Simulation summary

Crystal & Symmetry & Case & Theory & Remark & Result & observed \\
\hline
ZrAl(11-20) surface & P-6m2, No. 187 & 7.7 Å film & r²SCAN & - & work function 3.10 eV & - \\
WMoS2Se2 & P3m1 & Nb substituting for W (site 2 of 2), 1 in 8 & r²SCAN+D3(BJ) & - & calculated widest gap near the Fermi level 0.270 eV; calculated gap between filled and empty levels 0.000 eV & WMoS2Se2 (alloy, P63/mmc): optical gap 1.74 eV (nanostructure, UV-Vis absorbance) \\
B2 RuZr & - & - & PBEsol & - & density of states within about 0.2 eV of the Fermi level 0.307 states/eV per atom; mean Fermi velocity 6.949 10⁵ m/s & - \\
TaMoGe2Si2 & C2/m & - & PBE & doubtful: it includes the strain energy of another functional's geometry & energy of formation -0.24 eV per atom & - \\
GaInSc2O6 & R3, No. 146 & Ge_Ga center, 1 in 4 & LDA & doubtful: it includes the strain energy of another functional's geometry & substitution energy 2.36 eV & - \\
AlInO3 & P63/mmc, No. 194 & O_i^0 center, 30-atom cell, from the pure elements & PBE+D3(BJ) & doubtful: it includes the strain energy of another functional's geometry & defect formation energy 2.15 eV & - \\
rutile VO2(100) surface & - & 9.1 Å film & LDA & - & work function 5.98 eV & VO2 (P21/c): work function 4.81 eV \\
Te & Pm-3m, No. 221 & - & WC & - & density of states within about 0.4 eV of the Fermi level 0.571 states/eV per atom & - \\
diamond-cubic Ge & Fd-3m & (111) surface, 16.4 Å film, hydrogen-capped & PBE & - & calculated band gap 0.30 eV & - \\
Hf3CN2 & Fmmm, No. 69 & - & PET-MAD-S 1.6 (machine-learned potential) & - & volume 11.9 Å³ per atom & - \\
ZrHf2S3Se3 & P3m1, No. 156 & Cl_S center (site 3 of 3), 1 in 12 & LDA & doubtful & net spin moment of the cell 0.000 μB; largest spin moment on one atom 0.000 μB & - \\
Al3GaIn2P6 & Cm, No. 8 & V_P^0 center (site 4 of 4), 36-atom cell, from the pure elements & PBE & - & defect formation energy 2.79 eV & - \\
Pb2SO & - & sheet & RPBE & - & ionization potential 3.72 eV & - \\
Si & - & Cu_i^0 center, 32-atom cell & r²SCAN & - & calculated widest gap near the Fermi level 0.252 eV; calculated gap between filled and empty levels 0.000 eV & undoped Si (cubic, Fd-3m): band gap 1.12 eV (298 K) \\
ilmenite-type TiZnO3(0001) surface & R-3, No. 148 & 18.4 Å film & LDA & - & electron affinity 3.52 eV & - \\
Ga4TeSSe2 & P3m1, No. 156 & - & LDA (VWN) & - & calculated band gap 0.42 eV & - \\
AlGa2Li3O6 & C2/m, No. 12 & - & PBEsol & - & mean distance from O to its 6 nearest neighbours 2.051 Å & - \\
β-PbLi(110) surface & - & 5.0 Å film & PBEsol & - & density of states within about 0.2 eV of the Fermi level 0.577 states/eV per atom & - \\
Ga3Al3P4Sb2 & Pmm2 & Sn substituting for Sb (next to 4 Ga), 1 in 4 & PBEsol & - & lattice constant a 3.915 Å; lattice constant b 12.09 Å; lattice constant c 5.767 Å; mean distance from the doped site to its 4 nearest neighbours 2.599 Å; change in volume per atom -0.271 % & - \\
MoTi & - & (010) film, about 9 Å thick ({110} on the underlying cubic axes), with Cu for the outermost Ti & LDA & - & calculated band gap 0.00 eV & - \\
Nb2Ca2O7 & Fd-3m, No. 227 & Zr_Nb center, 1 in 8 & PBEsol & doubtful & net spin moment of the cell 1 μB & - \\
NiMnCl2Br2 & C2/m, No. 12 & - & r²SCAN+rVV10 & - & calculated band gap 1.19 eV & - \\
Ni2CoFe5 & Cmm2, No. 35 & - & r²SCAN & - & density of states within about 0.2 eV of the Fermi level 0.635 states/eV per atom; spin polarisation near the Fermi level -55.75 %; largest spin moment on one atom 2.872 μB & - \\
ZrHf3C4 & Pmmm, No. 47 & vanadium-on-Zr substitution, 1 in 4 & PBE & - & substitution energy 1.77 eV & - \\